First-principles data

| crystal | space group | case | functional | result | observed |
|---|---|---|---|---|---|
| cubic double perovskite Cs₂NaBiI₆ | - | +0.75% biaxial strain in the (111) plane | DFT-r2SCAN | lattice parameter a 12.39 Å; crystallographic density D_x 4.394 g cm⁻³; average nearest-neighbor distance 3.330 Å; shortest Bi–X distance (X in the first shell) 3.068 Å; distance from Bi to its farthest first-shell neighbor 3.068 Å; perpendicular strain ε_⊥ along the (111) normal -0.687 % | - |
| Ir2CoAl3 | C2/m | -1.2% uniaxial strain along [010] | DFT-PBEsol | lattice parameter a 12.45 Å; b-axis length 4.109 Å; cell parameter along the c axis 7.276 Å; crystallographic density D_x 11.41 g cm⁻³; average nearest-neighbor distance 2.513 Å; shortest Al–X distance (X in the first shell) 2.490 Å | - |
| TiTaNi₂Si₄ | P2/m | - | DFT-PBE | lattice parameter a 4.505 Å; b-axis length 3.459 Å; cell parameter along the c axis 7.059 Å; crystallographic density D_x 6.922 g cm⁻³; average nearest-neighbor distance 2.440 Å; angle between the a and c axes of the conventional cell 90.24 ° | - |
| LaLuY2O6 | P3m1 | -0.75% biaxial strain in the (0001) plane | DFT-PBE | lattice parameter a 3.684 Å; cell parameter along the c axis 11.95 Å; crystallographic density D_x 6.951 g cm⁻³; average nearest-neighbor distance 2.291 Å; shortest Y–X distance (X in the first shell) 2.207 Å; distance from Y to its farthest first-shell neighbor 2.588 Å | - |
| Zr₂As₃PS₁₂ | Pm | - | DFT-PBE | lattice parameter a 7.146 Å; b-axis length 9.627 Å; cell parameter along the c axis 7.375 Å; crystallographic density D_x 2.694 g cm⁻³; average nearest-neighbor distance 2.186 Å; angle between the a and c axes of the conventional cell 91.57 ° | - |
| InLiO | P4/mmm | - | DFT (LDA) | lattice parameter a 2.931 Å; cell parameter along the c axis 4.423 Å; crystallographic density D_x 6.021 g cm⁻³; average nearest-neighbor distance 2.119 Å; shortest Li–X distance (X in the first shell) 2.072 Å; distance from Li to its farthest first-shell neighbor 2.072 Å | - |
| LiPd₇ | Fm-3m | - | DFT-PBEsol | lattice parameter a 7.691 Å; crystallographic density D_x 10.98 g cm⁻³; average nearest-neighbor distance 2.719 Å | - |
| Ta₃Fe₂Ge | Fd-3m | - | DFT-PBE | lattice parameter a 11.25 Å | - |
| TiPdSi₂ | Pmc2₁ | -3.6% uniaxial strain along [001] | DFT-PBEsol | lattice parameter a 3.790 Å; b-axis length 4.796 Å; cell parameter along the c axis 6.289 Å; crystallographic density D_x 6.115 g cm⁻³; average nearest-neighbor distance 2.446 Å; shortest Ti–X distance (X in the first shell) 2.453 Å | - |
| HfSn₂GeO₈ | Cmm2 | - | DFT (LDA) | lattice parameter a 6.578 Å; b-axis length 6.610 Å; cell parameter along the c axis 6.229 Å; crystallographic density D_x 7.560 g cm⁻³; average nearest-neighbor distance 1.957 Å; shortest Ge–X distance (X in the first shell) 1.900 Å | - |
| Cr₂Ga₂GeO₈ | C2/m | - | PBE+U | lattice parameter a 13.08 Å; b-axis length 2.995 Å; cell parameter along the c axis 9.820 Å; angle between the a and c axes of the conventional cell 127.9 ° | - |
| TaWAl₁₀ | P312 | - | DFT-r2SCAN | lattice parameter a 4.907 Å; cell parameter along the c axis 8.902 Å; crystallographic density D_x 5.678 g cm⁻³; average nearest-neighbor distance 2.750 Å; shortest Al–X distance (X in the first shell) 2.737 Å; distance from Al to its farthest first-shell neighbor 2.862 Å | - |
| Ti₂TaNbRu₄ | P4/mmm | - | DFT-r2SCAN | lattice parameter a 4.405 Å; cell parameter along the c axis 6.242 Å; crystallographic density D_x 10.61 g cm⁻³; average nearest-neighbor distance 2.696 Å; shortest Ti–X distance (X in the first shell) 2.692 Å; distance from Ti to its farthest first-shell neighbor 2.706 Å | - |
| ScIn₂AlO₆ | R3 | R3 order with 58% unlike pairs | DFT-PBEsol | lattice parameter a 5.291 Å; cell parameter along the c axis 14.01 Å; crystallographic density D_x 5.834 g cm⁻³; average nearest-neighbor distance 1.992 Å | - |
| CdSb | Pbca | - | DFT-PBE | lattice parameter a 6.591 Å; b-axis length 8.422 Å; cell parameter along the c axis 8.721 Å; crystallographic density D_x 6.426 g cm⁻³; average nearest-neighbor distance 2.855 Å; minimum distance from Cd to any other atom 2.855 Å | a = 6.47 Å (300 K, on the paper's own axes), density = 6.92 g/cm³ (300 K) |
| MnFe₂Pd₄Ni₅ | Pmm2 | - | DFT-PBEsol | lattice parameter a 3.633 Å; b-axis length 3.671 Å; cell parameter along the c axis 11.05 Å; crystallographic density D_x 9.980 g cm⁻³; average nearest-neighbor distance 2.555 Å; shortest Ni–X distance (X in the first shell) 2.522 Å | - |
| Zr3Ge3N8 | R3 | +1.6% biaxial strain in the (0001) plane | DFT-PBE | lattice parameter a 10.25 Å; cell parameter along the c axis 6.449 Å; crystallographic density D_x 5.128 g cm⁻³; average nearest-neighbor distance 1.924 Å; shortest N–X distance (X in the first shell) 1.861 Å; distance from N to its farthest first-shell neighbor 2.091 Å | - |
| AgCrS₂ | R3m | - | DFT-PBE | lattice parameter a 3.542 Å; cell parameter along the c axis 20.35 Å; crystallographic density D_x 5.046 g cm⁻³; average nearest-neighbor distance 2.412 Å | a = 3.499, c = 20.549 Å (trigonal layered R3m, ceramic, 300 K, powder XRD) |
| SrPbTi₂O₆ | P4/mmm | - | DFT-r2SCAN | lattice parameter a 3.920 Å; cell parameter along the c axis 7.847 Å; crystallographic density D_x 6.701 g cm⁻³; average nearest-neighbor distance 2.118 Å; shortest Sr–X distance (X in the first shell) 2.746 Å; distance from Sr to its farthest first-shell neighbor 2.772 Å | - |
| ordered Ge₀.₂Si₀.₈ | R3m | +1% uniaxial strain along [0001] | DFT-PBE | lattice parameter a 3.897 Å; cell parameter along the c axis 48.24 Å; crystallographic density D_x 2.905 g cm⁻³; average nearest-neighbor distance 2.385 Å; shortest Ge–X distance (X in the first shell) 2.404 Å; distance from Ge to its farthest first-shell neighbor 2.440 Å | - |
| ordered Sn₀.₅Ge₀.₅O₂ | Pmn2₁ | -0.8% biaxial strain in the (001) plane | DFT-PBE | lattice parameter a 3.068 Å; b-axis length 9.265 Å; cell parameter along the c axis 4.677 Å; crystallographic density D_x 6.378 g cm⁻³; average nearest-neighbor distance 1.960 Å; shortest Sn–X distance (X in the first shell) 2.038 Å | - |
| CaSn₃O₄ | Cm | at 2 GPa | rev-vdW-DF2 | lattice parameter a 4.870 Å; b-axis length 4.677 Å; cell parameter along the c axis 11.56 Å; crystallographic density D_x 5.832 g cm⁻³; average nearest-neighbor distance 2.177 Å; ⟨d_NN⟩ (Ca site, 4-fold coordination) 2.327 Å | - |
| La3FeAl2O9 | P4/mmm | at 12 GPa | DFT-PBEsol | lattice parameter a 3.722 Å; cell parameter along the c axis 11.20 Å; crystallographic density D_x 7.178 g cm⁻³; average nearest-neighbor distance 2.012 Å; shortest Al–X distance (X in the first shell) 1.849 Å; distance from Al to its farthest first-shell neighbor 1.861 Å | - |
| HfS2 | P63mc | - | PBE+D3(BJ) | lattice parameter a 3.602 Å; cell parameter along the c axis 11.66 Å; crystallographic density D_x 6.150 g cm⁻³; average nearest-neighbor distance 2.536 Å | HfS2 (hexagonal, P-3m1): density = 6.03 g/cm³ (theoretical density) |
| Ba6AgIn | P-6m2 | - | DFT-PBEsol | lattice parameter a 8.030 Å; crystallographic density D_x 5.229 g cm⁻³; distance from In to its farthest first-shell neighbor 4.018 Å | - |
| Pb2ZrTiO6 | P4/mmm | at 5 GPa | DFT-PBEsol | lattice parameter a 5.636 Å; cell parameter along the c axis 4.024 Å; crystallographic density D_x 8.439 g cm⁻³; average nearest-neighbor distance 2.130 Å; shortest Pb–X distance (X in the first shell) 2.818 Å; distance from Pb to its farthest first-shell neighbor 2.832 Å | - |
| Li₃V₂SbO₆ | C2/m | - | PBE+U | lattice parameter a 5.367 Å; b-axis length 9.318 Å; cell parameter along the c axis 5.255 Å; angle between the a and c axes of the conventional cell 109.9 ° | - |
| matlockite-type YOCl | - | +1.5% biaxial strain in the (110) plane | DFT-PBE | lattice parameter a 3.922 Å; cell parameter along the c axis 6.858 Å; crystallographic density D_x 4.419 g cm⁻³; average nearest-neighbor distance 2.530 Å; shortest O–X distance (X in the first shell) 2.256 Å; distance from O to its farthest first-shell neighbor 2.256 Å | unstrained YOCl (P4/nmm): a = 3.908, c = 6.605 Å |
| AgNiSb | Pna2₁ | - | DFT-PBE | lattice parameter a 5.099 Å; b-axis length 11.96 Å; cell parameter along the c axis 7.229 Å | - |
| Heusler Ni₂CuSn | - | -2.4% uniaxial strain along [111] | DFT-PBE | lattice parameter a 5.970 Å; crystallographic density D_x 9.360 g cm⁻³; average nearest-neighbor distance 2.525 Å; shortest Cu–X distance (X in the first shell) 2.518 Å; distance from Cu to its farthest first-shell neighbor 2.607 Å; average lateral strain 0.604 % | unstrained Ni2CuSn (D0_3, Fm-3m): a = 5.934 Å |
| Si₈CGe₇ | C2 | +0.75% biaxial strain in the (001) plane | DFT-r2SCAN | lattice parameter a 12.11 Å; b-axis length 5.428 Å; cell parameter along the c axis 10.75 Å; crystallographic density D_x 3.917 g cm⁻³; average nearest-neighbor distance 2.250 Å; shortest Si–X distance (X in the first shell) 1.976 Å | - |
| ScGa2AlO6 | R3 | -2% biaxial strain in the (0001) plane | DFT-PBEsol | lattice parameter a 4.939 Å; cell parameter along the c axis 13.63 Å; crystallographic density D_x 5.320 g cm⁻³; average nearest-neighbor distance 1.905 Å; shortest Al–X distance (X in the first shell) 1.872 Å; distance from Al to its farthest first-shell neighbor 1.974 Å | - |